First-principles data

HSE06@PBE predicts that a two-dimensional crystal of InTe (P63/mmc) (3-layer) has a calculated Eg (direct) of 1.309 eV. Experiment gives InTe (P63/mmc) a band gap of 1.8 eV (film, 2 layers, scanning tunnelling spectroscopy).
PBE gives the (11-20) surface of ZnGaPS (R3m) (3.8 Å film) a calculated Eg (direct) of 2.720 eV.
HSE06@PBE predicts that Zn2GeS4 (I-42m) has a calculated Eg (direct) of 3.610 eV.
PBE0@PBE gives a (110)-oriented zinc-blende ZnO surface (6.5 Å thin film) a calculated Eg (direct) of 3.705 eV. As measured, bulk ZnO (zinc blende, F-43m) has a band gap of 3.27 eV.
LDA predicts that a sheet of SnBiSbTe4 (R3m) (2 layers) has a calculated Eg (direct) of 0.409 eV.
HSE06@PBE predicts that the (001) surface of rock-salt NaF (Fm-3m) (4.5 Å film) has a calculated Eg (direct) of 7.692 eV. As measured, bulk NaF (Fm-3m) has a band gap of 11.5 eV (approximate).
HSE06@PBE gives InGaAlAs3 (Cm) a calculated Eg (direct) of 1.268 eV.
revTPSS gives a (110)-oriented zinc-blende HfC surface (10.7 Å thin film) a calculated Eg (direct) of 0.446 eV.
SCAN predicts that a two-dimensional crystal of Janus SnSSe (P3m1) (3-layer) has a calculated Eg (direct) of 1.237 eV.
HSE06@PBE gives a (010)-oriented GeSiO4 surface (Cmmm) (15.3 Å thin film) a calculated Eg (direct) of 4.208 eV.
PBEsol gives a (001)-oriented K2MgH2F2 surface (I4/mmm) (19.9 Å thin film) a calculated Eg (direct) of 3.737 eV.
HSE06 gives a (110)-oriented LiAlH4 surface (P-43m) (11.3 Å thin film) a calculated Eg (direct) of 5.035 eV.
PBEsol+D3(BJ) gives SnSi2N4 (P21/m) a calculated Eg (direct) of 2.456 eV.
PBEsol predicts that the (110) surface of beta-HgS (F-43m) (4.2 Å film) has a calculated Eg (direct) of 1.211 eV. Experimentally, HgS (F-43m) has an optical gap of 0.54 eV (film, absorption edge from transmission and reflection).
HSE06@PBE predicts that a two-dimensional crystal of BN (P-6m2) (5-layer) has a calculated Eg (direct) of 5.894 eV. When BN (hexagonal (h-BN), P63/mmc) is measured, the smallest direct gap is 6.45 eV (film, doped, 300 K, photocurrent excitation spectroscopy).
PBE gives Si2CN4 (Aea2) a calculated Eg (direct) of 4.405 eV.